r²SCAN+U run on Ca5Fe3O8 (F222) finished: theoretical VBM–CBM gap = 2.62 eV
DFT (PBE) run on zircon lutetium orthovanadate finished: theoretical VBM–CBM gap = 2.90 eV [lab value: band gap 3.79 eV (normal-incidence reflectance maximum)]
r²SCANh run on NaBaLa3O6 (R-3c) finished: theoretical VBM–CBM gap = 4.76 eV
r2SCAN meta-GGA run on RaSrTh2O6 (Pmc21) finished: theoretical VBM–CBM gap = 4.40 eV
HSE06 hybrid DFT run on BaRhAs (P213) finished: theoretical VBM–CBM gap = 0.00 eV
r²SCAN+rVV10 run on PdTiF8 (C2) finished: theoretical VBM–CBM gap = 1.75 eV
HSE06 hybrid DFT run on antimony sulfobromide (SbSBr) (Pnma) finished: theoretical VBM–CBM gap = 2.41 eV [lab value: band gap 2.22 eV]
HSE06 hybrid DFT run on Rb2HgF4 (I4/mmm) finished: theoretical VBM–CBM gap = 3.57 eV
HSE06 hybrid DFT run on LiSi2N3 (Pna21) finished: theoretical VBM–CBM gap = 6.27 eV [lab value: LiSi2N3 (Cmc21): optical gap 6.4 eV (the energy of exciton creation, at an unstated temperature, by diffuse reflectance)]
HSE06 hybrid DFT run on BaLaAlO4 (I4mm) finished: theoretical VBM–CBM gap = 4.19 eV
r2SCAN meta-GGA run on NiAs2O6 (P-31m) finished: theoretical VBM–CBM gap = 2.79 eV
HSE06 hybrid DFT run on monoclinic double perovskite Sr2MnTeO6 finished: theoretical VBM–CBM gap = 2.82 eV